Computed values

Crystal & Symmetry & Case & Functional & Volume [Å³ per atom] & experimental value \\
\hline
NbTaO$_5$ & P2$_1$/m & at p = 4 GPa & PET-OMAD-S (machine-learned potential) & 13.6 & - \\
WO$_2$Cl & P4/mmm & biaxially strained by +0.8% in the (001) plane & DFT-LDA & 16.9 & - \\
Cd$_6$S$_2$SeTe$_3$ & Cm & biaxially strained by -2% in the (001) plane & PET-MAD-S 1.6 (machine-learned potential) & 30.1 & - \\
wurtzite InP & P63mc & - & GFN1-xTB (tight binding) & 26.7 & InP (F-43m): volume = 25.03 Å³/atom (diffraction) \\
CrY$_2$CaO$_6$ & R-3 & at p = 8 GPa & PET-OMat-S (machine-learned potential) & 12.3 & - \\
triclinic nickel metavanadate & - & - & PBE+U & 11.4 & volume = 10.88 Å³/atom (diffraction) \\
Zr2TiGeO8 & Cm & at 10 GPa & PET-MAD-S 1.6 (machine-learned potential) & 12.4 & - \\
Nb$_2$ZrHf$_3$N$_6$ & P-3m1 & - & DFT (PBEsol) & 11.2 & - \\